DFT results

Crystal; Symmetry; Theory; Remark; Computed band gap [eV]; measured
Ba₂InBi₂F; P2₁2₁2₁; HSE06; -; 1.1; -
In₂GeTe₆; C2/c; r²SCANh; -; 1.5; -
Ge₃Ir₂Te₃; R3̄; G0W0 with spin-orbit coupling; -; 1.3; -
ordered In₁.₅Al₀.₅O₃; Pnma; HSE06; -; 3.0; -
Ga(NH₂)F₂; Cc; HSE06; -; 6.0; -
NiPd3; P-3m1; r2SCAN; -; 0.0; -
CsWO₃F; P6̄; DD-r²SCANH with spin-orbit coupling; -; 5.8; -
Ni3V2O8; Pmna; r²SCAN+U; -; 2.7; Ni3V2O8 (Kagome staircase, commensurate antiferromagnetic state, Cmce): band gap 2.35 eV (single crystal, 1.6 K, optical absorption)
Sc₂Se₃; Fddd; r²SCAN+rVV10; -; 0.9; band gap 2.13 eV
Cs₂NiTe₃; P2₁/m; HSE06; -; 1.4; -
HgSb₂O₆; P3̄1m; HSE06; -; 2.1; -
Li₂MgGeS₄; I4̄; HSE06; -; 4.1; -
Ba3Cu2ScInO5Te2; C2/m; HSE06; -; 1.6; -
Li10Co(AsO4)4; Pm; r²SCAN+U; -; 3.6; -
CuMg₃₀InV₁₆O₇₂; P3; HSE06; -; 1.9; -
ordered IrSn₂Ge₀.₅Si₀.₅; P2₁; r2SCAN; -; 0.0; -
RbReO₄; I4₁/a; DD-RSH-CAM with spin-orbit coupling; -; 8.4; -
Hf₈Ge₁₅RuO₄₈; P1; HSE06; -; 3.0; -
Mg₁₀P₄N₁₃F; Cm; HSE06; -; 4.0; -
spinel CuInSnS₄; Imma; HSE06; -; 1.3; CuInSnS4 (alloy, Fd-3m): band gap 1.52 eV (UV-vis-NIR spectroscopy)
Pr₂SeS₂; Pnma; HSE06; 4f levels left out; 1.2; -
Sn₅O₆; Cc; HSE06; -; 2.6; -
MoGaSi; Fdd2; r2SCAN; -; 0.0; -
La7MgMn4Fe3O24; R3; r²SCAN+U; -; 1.6; -